Q: What does PBEsol give for Mg2N6ScTi2V (P3m1)?
A: The formation energy is -1.5 eV per atom.

Q: What does r²SCAN+rVV10 give for an AgSbTe(010) slab (Pnma) (remark: perhaps lowered by a distortion)?
A: The surface energy is 0.4 J/m².

Q: What does r2SCAN give for a 3R-AgO2Sc(01-12) slab?
A: The surface energy is 0.8 J/m².

Q: What does r2SCAN give for NiGe3 (P-1)?
A: The density is 6.32 g/cm³, the energy above competing phases is 57 meV/atom, the cohesive energy is 4.15 eV/atom and the states at Fermi level is 0.21 per eV per atom.

Q: What does r2SCAN give for a Fe5LaP3(112) slab (Cmcm)?
A: The work function is 4.4 eV.

Task: estimate the r2SCAN result for H8Hf3Nb (Pm-3m).
Answer: formation energy -0.5 eV per atom

Q: What does r²SCANh give for SrBe3O4 (P-62c)?
A: The computed least direct gap is 5.48 eV, the computed band gap with spin-orbit coupling is 5.47 eV, the density is 3.67 g/cm³ and the energy above competing phases is -10 meV/atom.

Task: estimate the r²SCAN+rVV10 result for NbP2Se7 (Cccm).
Answer: net magnetic moment 0.0 μB per atom

Q: What does r²SCAN+rVV10 give for O5V2 (C2/m)?
A: The density is 3.50 g/cm³, the energy above competing phases is 15 meV/atom and the cohesive energy is 5.94 eV/atom.
In the lab, O5V2 (Pmmn) shows a cohesive energy of 5.68 eV per atom (atomization enthalpy at 298 K, from measured heats, thermochemical cycle). In the lab, O5V2 (rhombic, Pmmn) shows a density of 3.357 g/cm³ (291 K).

Q: What does r2SCAN give for As3Fe4GeLi4 (P4mm)?
A: The shear modulus is 34 GPa and the Young's modulus is 84 GPa.

Q: What does HSE06 give for Ag5Au3Te4 (I41)?
A: The computed least direct gap is 0.91 eV.

Q: What does r2SCAN give for Gd2O3 (R-3c)?
A: The volume is 15 Å³ per atom.
As measured, Gd2O3 (Ia-3) has a volume of 15.80 Å³/atom (293 K, diffraction).

Q: What does r2SCAN give for CuLaSSe (Pmmn)?
A: The volume is 23 Å³ per atom.

Task: estimate the r2SCAN result for TiW7 (P4/mmm).
Answer: formation energy -0.1 eV per atom

Q: What does PBEsol+U+V (U and V by linear response) give for MgO6Os2 (P321) (element: Os)?
A: The largest moment of an atom by PBEsol+U+V is 1.18 μB.

Q: What does r2SCAN give for Al3FeRh2 (P-3m1)?
A: The formation energy is -0.8 eV per atom.